Calculated properties

| formula | symmetry | functional | calculated VBM–CBM gap [eV] | experimental value |
|---|---|---|---|---|
| monoclinic Br2Cl6Na | C2/c, no. 15 | HSE | 0.67 | - |
| LiCa3PtO6 | R-3c | HSE | 0.67 | - |
| monoclinic Cu4Li3NiO8 | C2/m, no. 12 | HSE | 0.21 | - |
| 2H-AgInO2 | P63/mmc, no. 194 | GW (G0W0@r²SCAN) | 2.01 | AgInO2 (3-layer polytype, R-3m): band gap = 2.05 eV (powder, diffuse reflectance) |
| monoclinic C12H16N4Na | C2/c, no. 15 | r²SCAN+rVV10 | 0.54 | - |
| RbCaFe2Cl8 | C2/m | HSE | 0.28 | - |
| trigonal AlF9K3Na2 | P-3m1, no. 164 | HSE | 0.24 | - |
| monoclinic Cr2O8SnTl | C2/m, no. 12 | HSE | 0.25 | - |